DFT results

formula  space group  functional  remark  result  experimental value
rhombohedral As2Ba3O8  R-3m, #166  r2SCAN meta-GGA  -  lattice contribution to the thermal conductivity along a at 300 K (Boltzmann transport, r2SCAN functional) 1.34 W/(m K); κ_ph(300 K) parallel to b from the Peierls–Boltzmann equation at the r²SCAN level 1.34 W/(m K); lattice thermal conductivity κ_L in the c direction at 300 K from the phonon BTE with the r2SCAN functional 1.65 W/(m K); phonon mean free path at 50% cumulative lattice thermal conductivity at 300 K (BTE, r2SCAN) 7.7 nm; mean κ_lat at 300 K with no phonon–isotope scattering (r2SCAN phonon BTE) 1.44 W/(m K); τ_4ph⁻¹/τ_tot⁻¹ for heat-carrying modes (r2SCAN-BTE, T = 300 K) 25.0 %  -
triclinic Al4O11Sc4  P1, #1  r2SCAN meta-GGA  -  lattice contribution to the thermal conductivity along a at 300 K (Boltzmann transport, r2SCAN functional) 9.73 W/(m K); κ_ph(300 K) parallel to b from the Peierls–Boltzmann equation at the r²SCAN level 9.31 W/(m K); lattice thermal conductivity κ_L in the c direction at 300 K from the phonon BTE with the r2SCAN functional 8.81 W/(m K); phonon mean free path at 50% cumulative lattice thermal conductivity at 300 K (BTE, r2SCAN) 49.4 nm; mean κ_lat at 300 K with no phonon–isotope scattering (r2SCAN phonon BTE) 9.28 W/(m K); τ_4ph⁻¹/τ_tot⁻¹ for heat-carrying modes (r2SCAN-BTE, T = 300 K) 5.9 %  -
GeMgO3 ilmenite  -  r2SCAN+rVV10  -  lattice contribution to the thermal conductivity along a at 300 K (Boltzmann transport, r2SCAN functional) 19.39 W/(m K); κ_ph(300 K) parallel to b from the Peierls–Boltzmann equation at the r²SCAN level 19.39 W/(m K); lattice thermal conductivity κ_L in the c direction at 300 K from the phonon BTE with the r2SCAN functional 15.64 W/(m K); phonon mean free path at 50% cumulative lattice thermal conductivity at 300 K (BTE, r2SCAN) 71.9 nm; mean κ_lat at 300 K with no phonon–isotope scattering (r2SCAN phonon BTE) 18.66 W/(m K); τ_4ph⁻¹/τ_tot⁻¹ for heat-carrying modes (r2SCAN-BTE, T = 300 K) 2.8 %  -
In2SbP  I-42d  r2SCAN meta-GGA  -  lattice contribution to the thermal conductivity along a at 300 K (Boltzmann transport, r2SCAN functional) 14.10 W/(m K); κ_ph(300 K) parallel to b from the Peierls–Boltzmann equation at the r²SCAN level 14.10 W/(m K); lattice thermal conductivity κ_L in the c direction at 300 K from the phonon BTE with the r2SCAN functional 13.51 W/(m K); phonon mean free path at 50% cumulative lattice thermal conductivity at 300 K (BTE, r2SCAN) 394.4 nm; mean κ_lat at 300 K with no phonon–isotope scattering (r2SCAN phonon BTE) 13.95 W/(m K); τ_4ph⁻¹/τ_tot⁻¹ for heat-carrying modes (r2SCAN-BTE, T = 300 K) 14.6 %  -
BaBAsO5  P3121  r2SCAN meta-GGA  -  lattice contribution to the thermal conductivity along a at 300 K (Boltzmann transport, r2SCAN functional) 0.83 W/(m K); κ_ph(300 K) parallel to b from the Peierls–Boltzmann equation at the r²SCAN level 0.83 W/(m K); lattice thermal conductivity κ_L in the c direction at 300 K from the phonon BTE with the r2SCAN functional 2.76 W/(m K); phonon mean free path at 50% cumulative lattice thermal conductivity at 300 K (BTE, r2SCAN) 2.7 nm; mean κ_lat at 300 K with no phonon–isotope scattering (r2SCAN phonon BTE) 1.51 W/(m K); τ_4ph⁻¹/τ_tot⁻¹ for heat-carrying modes (r2SCAN-BTE, T = 300 K) 28.1 %  -
CuAlTeSe  Cc  r2SCAN meta-GGA  -  lattice contribution to the thermal conductivity along a at 300 K (Boltzmann transport, r2SCAN functional) 6.49 W/(m K); κ_ph(300 K) parallel to b from the Peierls–Boltzmann equation at the r²SCAN level 6.10 W/(m K); lattice thermal conductivity κ_L in the c direction at 300 K from the phonon BTE with the r2SCAN functional 7.02 W/(m K); phonon mean free path at 50% cumulative lattice thermal conductivity at 300 K (BTE, r2SCAN) 149.6 nm; mean κ_lat at 300 K with no phonon–isotope scattering (r2SCAN phonon BTE) 6.66 W/(m K); τ_4ph⁻¹/τ_tot⁻¹ for heat-carrying modes (r2SCAN-BTE, T = 300 K) 13.3 %  -
α-Zn3(PO4)2  C2/c  r2SCAN meta-GGA  -  lattice contribution to the thermal conductivity along a at 300 K (Boltzmann transport, r2SCAN functional) 2.52 W/(m K); κ_ph(300 K) parallel to b from the Peierls–Boltzmann equation at the r²SCAN level 2.49 W/(m K); lattice thermal conductivity κ_L in the c direction at 300 K from the phonon BTE with the r2SCAN functional 1.81 W/(m K); phonon mean free path at 50% cumulative lattice thermal conductivity at 300 K (BTE, r2SCAN) 18.5 nm; mean κ_lat at 300 K with no phonon–isotope scattering (r2SCAN phonon BTE) 2.23 W/(m K); τ_4ph⁻¹/τ_tot⁻¹ for heat-carrying modes (r2SCAN-BTE, T = 300 K) 25.9 %  -
zinc-blende AlAs  -  r2SCAN meta-GGA  -  lattice contribution to the thermal conductivity along a at 300 K (Boltzmann transport, r2SCAN functional) 101.93 W/(m K); κ_ph(300 K) parallel to b from the Peierls–Boltzmann equation at the r²SCAN level 101.93 W/(m K); lattice thermal conductivity κ_L in the c direction at 300 K from the phonon BTE with the r2SCAN functional 101.93 W/(m K); phonon mean free path at 50% cumulative lattice thermal conductivity at 300 K (BTE, r2SCAN) 413.2 nm; mean κ_lat at 300 K with no phonon–isotope scattering (r2SCAN phonon BTE) 101.93 W/(m K); proportion of the scattering of heat-conducting phonons due to four-phonon processes at 300 K with the r²SCAN meta-GGA 17.9 %  thermal conductivity 84 W/(m K) (bulk, approximate value), thermal conductivity 0.91 W/(cm K) (zincblende, 300 K)
tetragonal Ca4GdSe5  I4/mmm, #139  r2SCAN meta-GGA  without scattering by electrons or spins; metallic, and in good metals electrons carry most of the heat; the lattice part leaves out scattering by electrons, so may be too high  lattice contribution to the thermal conductivity along a at 300 K (Boltzmann transport, r2SCAN functional) 13.78 W/(m K); κ_ph(300 K) parallel to b from the Peierls–Boltzmann equation at the r²SCAN level 13.78 W/(m K); lattice thermal conductivity κ_L in the c direction at 300 K from the phonon BTE with the r2SCAN functional 7.05 W/(m K); mean κ_lat at 300 K with no phonon–isotope scattering (r2SCAN phonon BTE) 12.43 W/(m K); phonon thermal conductivity κ_ph in the direction where it is highest, from the Boltzmann equation with r2SCAN at 300 K 13.78 W/(m K)  -
triclinic BBaS3  P1, #1  r2SCAN meta-GGA  -  lattice contribution to the thermal conductivity along a at 300 K (Boltzmann transport, r2SCAN functional) 0.56 W/(m K); κ_ph(300 K) parallel to b from the Peierls–Boltzmann equation at the r²SCAN level 0.60 W/(m K); lattice thermal conductivity κ_L in the c direction at 300 K from the phonon BTE with the r2SCAN functional 0.55 W/(m K); phonon mean free path at 50% cumulative lattice thermal conductivity at 300 K (BTE, r2SCAN) 12.6 nm; mean κ_lat at 300 K with no phonon–isotope scattering (r2SCAN phonon BTE) 0.59 W/(m K); τ_4ph⁻¹/τ_tot⁻¹ for heat-carrying modes (r2SCAN-BTE, T = 300 K) 20.0 %  -
tetragonal Al2GeN4Zn  I-42m, #121  r2SCAN+rVV10  -  lattice contribution to the thermal conductivity along a at 300 K (Boltzmann transport, r2SCAN functional) 85.95 W/(m K); κ_ph(300 K) parallel to b from the Peierls–Boltzmann equation at the r²SCAN level 85.95 W/(m K); lattice thermal conductivity κ_L in the c direction at 300 K from the phonon BTE with the r2SCAN functional 76.51 W/(m K); phonon mean free path at 50% cumulative lattice thermal conductivity at 300 K (BTE, r2SCAN) 346.3 nm; mean κ_lat at 300 K with no phonon–isotope scattering (r2SCAN phonon BTE) 91.02 W/(m K); τ_4ph⁻¹/τ_tot⁻¹ for heat-carrying modes (r2SCAN-BTE, T = 300 K) 2.7 %  -
cubic ordered Ga0.25Al0.75P  P-43m, #215  r2SCAN meta-GGA  -  lattice contribution to the thermal conductivity along a at 300 K (Boltzmann transport, r2SCAN functional) 48.99 W/(m K); κ_ph(300 K) parallel to b from the Peierls–Boltzmann equation at the r²SCAN level 48.99 W/(m K); lattice thermal conductivity κ_L in the c direction at 300 K from the phonon BTE with the r2SCAN functional 48.99 W/(m K); phonon mean free path at 50% cumulative lattice thermal conductivity at 300 K (BTE, r2SCAN) 226.9 nm; mean κ_lat at 300 K with no phonon–isotope scattering (r2SCAN phonon BTE) 50.29 W/(m K); τ_4ph⁻¹/τ_tot⁻¹ for heat-carrying modes (r2SCAN-BTE, T = 300 K) 6.0 %  -
orthorhombic CFLaN2  Cmcm, #63  r2SCAN meta-GGA  -  lattice contribution to the thermal conductivity along a at 300 K (Boltzmann transport, r2SCAN functional) 2.99 W/(m K); κ_ph(300 K) parallel to b from the Peierls–Boltzmann equation at the r²SCAN level 2.75 W/(m K); lattice thermal conductivity κ_L in the c direction at 300 K from the phonon BTE with the r2SCAN functional 3.25 W/(m K); phonon mean free path at 50% cumulative lattice thermal conductivity at 300 K (BTE, r2SCAN) 12.6 nm; mean κ_lat at 300 K with no phonon–isotope scattering (r2SCAN phonon BTE) 3.00 W/(m K); τ_4ph⁻¹/τ_tot⁻¹ for heat-carrying modes (r2SCAN-BTE, T = 300 K) 10.4 %  -
K4ThO4  C2/m  r2SCAN meta-GGA  -  lattice contribution to the thermal conductivity along a at 300 K (Boltzmann transport, r2SCAN functional) 2.47 W/(m K); κ_ph(300 K) parallel to b from the Peierls–Boltzmann equation at the r²SCAN level 6.02 W/(m K); lattice thermal conductivity κ_L in the c direction at 300 K from the phonon BTE with the r2SCAN functional 2.33 W/(m K); phonon mean free path at 50% cumulative lattice thermal conductivity at 300 K (BTE, r2SCAN) 30.6 nm; mean κ_lat at 300 K with no phonon–isotope scattering (r2SCAN phonon BTE) 3.75 W/(m K); τ_4ph⁻¹/τ_tot⁻¹ for heat-carrying modes (r2SCAN-BTE, T = 300 K) 7.4 %  -
orthorhombic As3RbSn3  Pnma, #62  r2SCAN meta-GGA  -  lattice contribution to the thermal conductivity along a at 300 K (Boltzmann transport, r2SCAN functional) 0.64 W/(m K); κ_ph(300 K) parallel to b from the Peierls–Boltzmann equation at the r²SCAN level 3.02 W/(m K); lattice thermal conductivity κ_L in the c direction at 300 K from the phonon BTE with the r2SCAN functional 0.24 W/(m K); phonon mean free path at 50% cumulative lattice thermal conductivity at 300 K (BTE, r2SCAN) 14.8 nm; mean κ_lat at 300 K with no phonon–isotope scattering (r2SCAN phonon BTE) 1.33 W/(m K); τ_4ph⁻¹/τ_tot⁻¹ for heat-carrying modes (r2SCAN-BTE, T = 300 K) 14.9 %  -
rhombohedral Ag3As2CsK2  R-3m, #166  r2SCAN+rVV10  -  lattice contribution to the thermal conductivity along a at 300 K (Boltzmann transport, r2SCAN functional) 1.15 W/(m K); κ_ph(300 K) parallel to b from the Peierls–Boltzmann equation at the r²SCAN level 1.15 W/(m K); lattice thermal conductivity κ_L in the c direction at 300 K from the phonon BTE with the r2SCAN functional 1.13 W/(m K); phonon mean free path at 50% cumulative lattice thermal conductivity at 300 K (BTE, r2SCAN) 18.1 nm; mean κ_lat at 300 K with no phonon–isotope scattering (r2SCAN phonon BTE) 1.14 W/(m K); τ_4ph⁻¹/τ_tot⁻¹ for heat-carrying modes (r2SCAN-BTE, T = 300 K) 14.1 %  -
tetragonal AsOYZn  P4/nmm, #129  r2SCAN meta-GGA  -  lattice contribution to the thermal conductivity along a at 300 K (Boltzmann transport, r2SCAN functional) 6.56 W/(m K); κ_ph(300 K) parallel to b from the Peierls–Boltzmann equation at the r²SCAN level 6.56 W/(m K); lattice thermal conductivity κ_L in the c direction at 300 K from the phonon BTE with the r2SCAN functional 3.04 W/(m K); phonon mean free path at 50% cumulative lattice thermal conductivity at 300 K (BTE, r2SCAN) 15.5 nm; mean κ_lat at 300 K with no phonon–isotope scattering (r2SCAN phonon BTE) 5.42 W/(m K); τ_4ph⁻¹/τ_tot⁻¹ for heat-carrying modes (r2SCAN-BTE, T = 300 K) 7.5 %  -
B3 AlSb  -  r2SCAN meta-GGA  -  lattice contribution to the thermal conductivity along a at 300 K (Boltzmann transport, r2SCAN functional) 61.50 W/(m K); κ_ph(300 K) parallel to b from the Peierls–Boltzmann equation at the r²SCAN level 61.50 W/(m K); lattice thermal conductivity κ_L in the c direction at 300 K from the phonon BTE with the r2SCAN functional 61.50 W/(m K); phonon mean free path at 50% cumulative lattice thermal conductivity at 300 K (BTE, r2SCAN) 343.2 nm; mean κ_lat at 300 K with no phonon–isotope scattering (r2SCAN phonon BTE) 65.04 W/(m K); τ_4ph⁻¹/τ_tot⁻¹ for heat-carrying modes (r2SCAN-BTE, T = 300 K) 23.7 %  thermal conductivity 57 W/(m K) (zincblende, 298 K), thermal conductivity 57 W/(m K) (300 K, handbook value)
orthorhombic O6Sc2Se  P2_12_12_1, #19  r2SCAN meta-GGA  -  lattice contribution to the thermal conductivity along a at 300 K (Boltzmann transport, r2SCAN functional) 5.44 W/(m K); κ_ph(300 K) parallel to b from the Peierls–Boltzmann equation at the r²SCAN level 4.14 W/(m K); lattice thermal conductivity κ_L in the c direction at 300 K from the phonon BTE with the r2SCAN functional 4.19 W/(m K); phonon mean free path at 50% cumulative lattice thermal conductivity at 300 K (BTE, r2SCAN) 26.6 nm; mean κ_lat at 300 K with no phonon–isotope scattering (r2SCAN phonon BTE) 4.63 W/(m K); τ_4ph⁻¹/τ_tot⁻¹ for heat-carrying modes (r2SCAN-BTE, T = 300 K) 3.1 %  -
rock-salt SrO  Fm-3m  r2SCAN meta-GGA  -  lattice contribution to the thermal conductivity along a at 300 K (Boltzmann transport, r2SCAN functional) 13.47 W/(m K); κ_ph(300 K) parallel to b from the Peierls–Boltzmann equation at the r²SCAN level 13.47 W/(m K); lattice thermal conductivity κ_L in the c direction at 300 K from the phonon BTE with the r2SCAN functional 13.47 W/(m K); phonon mean free path at 50% cumulative lattice thermal conductivity at 300 K (BTE, r2SCAN) 100.4 nm; mean κ_lat at 300 K with no phonon–isotope scattering (r2SCAN phonon BTE) 13.52 W/(m K); τ_4ph⁻¹/τ_tot⁻¹ for heat-carrying modes (r2SCAN-BTE, T = 300 K) 11.8 %  thermal conductivity 10 W/(m K) (300 K)
monoclinic MoO6Sr2Zn  P2_1/c, #14  r2SCAN meta-GGA  -  lattice contribution to the thermal conductivity along a at 300 K (Boltzmann transport, r2SCAN functional) 2.33 W/(m K); κ_ph(300 K) parallel to b from the Peierls–Boltzmann equation at the r²SCAN level 2.36 W/(m K); lattice thermal conductivity κ_L in the c direction at 300 K from the phonon BTE with the r2SCAN functional 2.29 W/(m K); phonon mean free path at 50% cumulative lattice thermal conductivity at 300 K (BTE, r2SCAN) 5.3 nm; mean κ_lat at 300 K with no phonon–isotope scattering (r2SCAN phonon BTE) 2.30 W/(m K); τ_4ph⁻¹/τ_tot⁻¹ for heat-carrying modes (r2SCAN-BTE, T = 300 K) 13.9 %  -
monoclinic CaGa4O7  C2/c, #15  r2SCAN meta-GGA  -  lattice contribution to the thermal conductivity along a at 300 K (Boltzmann transport, r2SCAN functional) 6.07 W/(m K); κ_ph(300 K) parallel to b from the Peierls–Boltzmann equation at the r²SCAN level 6.06 W/(m K); lattice thermal conductivity κ_L in the c direction at 300 K from the phonon BTE with the r2SCAN functional 9.24 W/(m K); phonon mean free path at 50% cumulative lattice thermal conductivity at 300 K (BTE, r2SCAN) 42.2 nm; mean κ_lat at 300 K with no phonon–isotope scattering (r2SCAN phonon BTE) 7.27 W/(m K); τ_4ph⁻¹/τ_tot⁻¹ for heat-carrying modes (r2SCAN-BTE, T = 300 K) 8.6 %  -
monoclinic Ga2O3  -  r2SCAN meta-GGA  -  lattice contribution to the thermal conductivity along a at 300 K (Boltzmann transport, r2SCAN functional) 13.51 W/(m K); κ_ph(300 K) parallel to b from the Peierls–Boltzmann equation at the r²SCAN level 22.23 W/(m K); lattice thermal conductivity κ_L in the c direction at 300 K from the phonon BTE with the r2SCAN functional 16.52 W/(m K); phonon mean free path at 50% cumulative lattice thermal conductivity at 300 K (BTE, r2SCAN) 72.7 nm; mean κ_lat at 300 K with no phonon–isotope scattering (r2SCAN phonon BTE) 17.69 W/(m K); τ_4ph⁻¹/τ_tot⁻¹ for heat-carrying modes (r2SCAN-BTE, T = 300 K) 4.8 %  thermal conductivity 21 W/(m K) (β), thermal conductivity 0.2 W/(cm K) (β)
orthorhombic CdCu2Se2SnTe2  Fmm2, #42  r2SCAN+rVV10  without scattering by electrons  lattice contribution to the thermal conductivity along a at 300 K (Boltzmann transport, r2SCAN functional) 4.45 W/(m K); κ_ph(300 K) parallel to b from the Peierls–Boltzmann equation at the r²SCAN level 4.17 W/(m K); lattice thermal conductivity κ_L in the c direction at 300 K from the phonon BTE with the r2SCAN functional 3.46 W/(m K); mean κ_lat at 300 K with no phonon–isotope scattering (r2SCAN phonon BTE) 4.06 W/(m K); phonon thermal conductivity κ_ph in the direction where it is highest, from the Boltzmann equation with r2SCAN at 300 K 4.45 W/(m K)  -
tetragonal Ga2MgN4Si  I-42m, #121  r2SCAN meta-GGA  -  lattice contribution to the thermal conductivity along a at 300 K (Boltzmann transport, r2SCAN functional) 88.95 W/(m K); κ_ph(300 K) parallel to b from the Peierls–Boltzmann equation at the r²SCAN level 88.95 W/(m K); lattice thermal conductivity κ_L in the c direction at 300 K from the phonon BTE with the r2SCAN functional 80.95 W/(m K); phonon mean free path at 50% cumulative lattice thermal conductivity at 300 K (BTE, r2SCAN) 296.9 nm; mean κ_lat at 300 K with no phonon–isotope scattering (r2SCAN phonon BTE) 92.19 W/(m K); τ_4ph⁻¹/τ_tot⁻¹ for heat-carrying modes (r2SCAN-BTE, T = 300 K) 2.0 %  -
monoclinic Mg6SSe5  C2/m, #12  r2SCAN meta-GGA  -  lattice contribution to the thermal conductivity along a at 300 K (Boltzmann transport, r2SCAN functional) 5.33 W/(m K); κ_ph(300 K) parallel to b from the Peierls–Boltzmann equation at the r²SCAN level 4.13 W/(m K); lattice thermal conductivity κ_L in the c direction at 300 K from the phonon BTE with the r2SCAN functional 5.15 W/(m K); phonon mean free path at 50% cumulative lattice thermal conductivity at 300 K (BTE, r2SCAN) 42.1 nm; mean κ_lat at 300 K with no phonon–isotope scattering (r2SCAN phonon BTE) 4.87 W/(m K); τ_4ph⁻¹/τ_tot⁻¹ for heat-carrying modes (r2SCAN-BTE, T = 300 K) 10.5 %  -
rhombohedral Ga10MgO16  R3m, #160  r2SCAN meta-GGA  -  lattice contribution to the thermal conductivity along a at 300 K (Boltzmann transport, r2SCAN functional) 12.63 W/(m K); κ_ph(300 K) parallel to b from the Peierls–Boltzmann equation at the r²SCAN level 12.63 W/(m K); lattice thermal conductivity κ_L in the c direction at 300 K from the phonon BTE with the r2SCAN functional 13.63 W/(m K); phonon mean free path at 50% cumulative lattice thermal conductivity at 300 K (BTE, r2SCAN) 100.8 nm; mean κ_lat at 300 K with no phonon–isotope scattering (r2SCAN phonon BTE) 13.06 W/(m K); τ_4ph⁻¹/τ_tot⁻¹ for heat-carrying modes (r2SCAN-BTE, T = 300 K) 3.6 %  -
AgCuInGaTe4  I-4  r2SCAN meta-GGA  -  lattice contribution to the thermal conductivity along a at 300 K (Boltzmann transport, r2SCAN functional) 3.67 W/(m K); κ_ph(300 K) parallel to b from the Peierls–Boltzmann equation at the r²SCAN level 3.67 W/(m K); lattice thermal conductivity κ_L in the c direction at 300 K from the phonon BTE with the r2SCAN functional 3.44 W/(m K); phonon mean free path at 50% cumulative lattice thermal conductivity at 300 K (BTE, r2SCAN) 124.0 nm; mean κ_lat at 300 K with no phonon–isotope scattering (r2SCAN phonon BTE) 3.61 W/(m K); τ_4ph⁻¹/τ_tot⁻¹ for heat-carrying modes (r2SCAN-BTE, T = 300 K) 19.5 %  -
inverse perovskite Ca3OSn  -  r2SCAN meta-GGA  -  lattice contribution to the thermal conductivity along a at 300 K (Boltzmann transport, r2SCAN functional) 6.84 W/(m K); κ_ph(300 K) parallel to b from the Peierls–Boltzmann equation at the r²SCAN level 6.84 W/(m K); lattice thermal conductivity κ_L in the c direction at 300 K from the phonon BTE with the r2SCAN functional 6.84 W/(m K); phonon mean free path at 50% cumulative lattice thermal conductivity at 300 K (BTE, r2SCAN) 12.8 nm; mean κ_lat at 300 K with no phonon–isotope scattering (r2SCAN phonon BTE) 7.01 W/(m K); τ_4ph⁻¹/τ_tot⁻¹ for heat-carrying modes (r2SCAN-BTE, T = 300 K) 10.3 %  Ca3OSn (Pm-3m): thermal conductivity 1.7 W/(m K) (polycrystal, doped, 290 K, four-contact measurement)
ZnGeTeO6  P312  r2SCAN meta-GGA  -  lattice contribution to the thermal conductivity along a at 300 K (Boltzmann transport, r2SCAN functional) 8.81 W/(m K); κ_ph(300 K) parallel to b from the Peierls–Boltzmann equation at the r²SCAN level 8.81 W/(m K); lattice thermal conductivity κ_L in the c direction at 300 K from the phonon BTE with the r2SCAN functional 5.38 W/(m K); phonon mean free path at 50% cumulative lattice thermal conductivity at 300 K (BTE, r2SCAN) 26.4 nm; mean κ_lat at 300 K with no phonon–isotope scattering (r2SCAN phonon BTE) 7.81 W/(m K); τ_4ph⁻¹/τ_tot⁻¹ for heat-carrying modes (r2SCAN-BTE, T = 300 K) 14.1 %  -
monoclinic B2BaS4  Cc, #9  r2SCAN+rVV10  -  lattice contribution to the thermal conductivity along a at 300 K (Boltzmann transport, r2SCAN functional) 1.50 W/(m K); κ_ph(300 K) parallel to b from the Peierls–Boltzmann equation at the r²SCAN level 0.95 W/(m K); lattice thermal conductivity κ_L in the c direction at 300 K from the phonon BTE with the r2SCAN functional 2.73 W/(m K); phonon mean free path at 50% cumulative lattice thermal conductivity at 300 K (BTE, r2SCAN) 15.4 nm; mean κ_lat at 300 K with no phonon–isotope scattering (r2SCAN phonon BTE) 1.64 W/(m K); τ_4ph⁻¹/τ_tot⁻¹ for heat-carrying modes (r2SCAN-BTE, T = 300 K) 14.0 %  -
tetragonal ordered CuIn0.5Al0.5S2  I-4, #82  r2SCAN meta-GGA  -  lattice contribution to the thermal conductivity along a at 300 K (Boltzmann transport, r2SCAN functional) 6.47 W/(m K); κ_ph(300 K) parallel to b from the Peierls–Boltzmann equation at the r²SCAN level 6.47 W/(m K); lattice thermal conductivity κ_L in the c direction at 300 K from the phonon BTE with the r2SCAN functional 5.92 W/(m K); phonon mean free path at 50% cumulative lattice thermal conductivity at 300 K (BTE, r2SCAN) 169.1 nm; mean κ_lat at 300 K with no phonon–isotope scattering (r2SCAN phonon BTE) 6.31 W/(m K); τ_4ph⁻¹/τ_tot⁻¹ for heat-carrying modes (r2SCAN-BTE, T = 300 K) 15.7 %  -